Computed values

M11-L predicts that tetragonal LiSr₂AuO₄ (#123) has a hole eff. mass (directional harmonic avg.) of 1.651 m₀. r²SCAN+D3(BJ) predicts that tetragonal C₂HgN₂ (#122) (at a pressure of 2 GPa) has a cell length a of 9.256 Å, a c lattice constant of 8.301 Å, a ρ of 4.719 g/cm3, a mean nearest-neighbour distance of 1.328 Å, a shortest Hg nearest-neighbour distance of 2.024 Å and a maximum first-shell bond length around mercury of 2.024 Å. As measured, C2HgN2 (F1_1 type, I-42d) at ambient pressure has a = 9.71, c = 8.94 Å. As measured, C2HgN2 (I-42d) at ambient pressure has a density of 3.996 g/cm³. HISS gives NbPd (Pmma) (on the lattice of VPd) a lowest Γ-point phonon frequency excluding acoustic modes (imaginary reported as negative) of 72.76 cm⁻¹. HSE06+BSE predicts that M'-yttrium orthotantalate (biaxial ε∥ = -2%, (100) plane) has a lowest direct exciton binding energy of 1.105 eV and an index of refraction at 589 nm (excitons included) of 2.200. r²SCAN+D3(BJ) gives orthorhombic magnesium metaniobate (#38) a V/N of 16.8 Å³/atom. In experiments on MgNb2O6 (Pbcn), the volume is 11.31 Å³/atom (diffraction). optB88-vdW gives RbCu4S3 (P4/mmm) (on the lattice of KCu4S3) (remark: doubtful: the average over energy may be far from the value at the Fermi level itself, and can even change the other way) a density of states N(E) averaged over approximately EF ± 0.2 eV of 0.516 states/eV per atom. DFT-PBEsol predicts that orthorhombic In₂SeS (#31) (remark: doubtful: it relaxed to a cell whose proportions differ from the given one's by over 8%; without LO-TO splitting) has a top zone-centre optical mode of 296 cm⁻¹. DFT-r2SCAN gives defect stannite zinc selenogallate a formation energy from the elements of -0.76 eV atom⁻¹. DFT-r2SCAN predicts that In5P3AsSb (Cm) has a V/N of 28.0 Å³/atom. DD-r²SCANH gives rhombohedral NaRb₂TlF₆ (#148) (biaxial ε∥ = -1.5%, (0001) plane) a calculated E_gap of 9.01 eV. DFT-HSE06 gives chalcopyrite CGSe (at a pressure of 1 GPa) a calculated E_gap of 1.41 eV. When CuGaSe2 (chalcopyrite, I-42d) at ambient pressure is measured, the band gap is 1.71 eV. DFT-PBEsol gives Cd2Hg5Te7 (R3m) a formation energy from the elements of -0.21 eV atom⁻¹.